formula & symmetry & system & experiment & functional & remark & result \\
\hline
ordered Sc$_{0.5}$In$_{0.25}$Ga$_{0.25}$N & No. 38 & -3.6% axial strain in the [100] direction & - & DFT (r2SCAN) & - & lattice parameter along the a axis 3.294 Å; lattice constant b 6.842 Å; cell length c 9.798 Å; ρ$_{calc}$ 4.971 g cm⁻³; avg. NN distance r$_{NN}$ 2.032 Å; shortest N nearest-neighbour distance 1.990 Å \\
ordered Zr$_{0.25}$Ti$_{0.75}$Se$_2$ & No. 166 & - & - & rVV10 & - & second-order elastic constant C$_{33}$ 40.17 GPa; second-order elastic constant C$_{44}$ 2.92 GPa; VRH Poisson's ratio 0.325 \\
LiZnAsO4 & I-4 & on the lattice of LiZnPO4 & - & hybrid DFT (HSE06) & - & calculated direct band gap 5.566 eV \\
Al2NP & P3m1 & +1% biaxial strain in the (0001) plane & - & PET-OMAD-S (machine-learned potential) & - & strain energy 1.760 meV atom⁻¹; half-trace of the in-plane stress tensor (compression negative) 1.849 GPa \\
BeLiSb & No. 186 & - & - & DFT (r2SCAN) & - & E$_f$ -0.3 eV/atom \\
Sc2InF7 & Cmmm & - & - & DFT (LDA) & doubtful: it includes the strain energy of another functional's geometry & E$_f$ -3.7 eV/atom \\
VMoSSe3 & P3m1 & - & - & DFT-PBEsol & - & electronic density of states near the Fermi level (within about 0.2 eV) 0.219 states/eV per atom; DOS spin polarization near E$_F$ -20.07 %; largest on-site spin moment 1.102 μB \\
millerite (NiS) & R3m & - & highest zone-centre phonon 370 cm⁻¹ (Raman) & DFT-PBEsol & without LO-TO splitting & maximum zone-center phonon frequency (no LO-TO splitting) 392 cm^-1 \\
PdNiCo$_4$Fe$_6$ & No. 12 & - & - & DFT (r2SCAN) & doubtful: it relaxed to a cell whose proportions differ from the given one's by over 8% & electronic density of states near the Fermi level (within about 0.4 eV) 0.756 states/eV per atom; DOS spin polarization near E$_F$ -64.69 %; highest Γ-point phonon frequency of the simulation cell 319.3 cm^-1; largest on-site spin moment 3.149 μB; ΔH$_{mix}$ relative to Fe$_3$Co$_2$Ni (Cmmm) and Fe$_3$Co$_2$Pd (Cmmm) 10.15 meV atom⁻¹ \\
Hg4TeSe3 & Pm & - & - & PET-OMat-S+D3(BJ) (machine-learned potential) & - & E$_f$ -0.1 eV/atom \\
ZrTaHf2 & Fm-3m & - & - & PET-OMAD-S (machine-learned potential) & - & second-order elastic constant C$_{11}$ 89.20 GPa; second-order elastic constant C$_{12}$ 112.2 GPa; second-order elastic constant C$_{44}$ 29.90 GPa \\
AlRh$_2$B$_2$ & No. 139 & - & - & DFT-PBEsol & without LO-TO splitting & maximum zone-center phonon frequency (no LO-TO splitting) 609 cm^-1 \\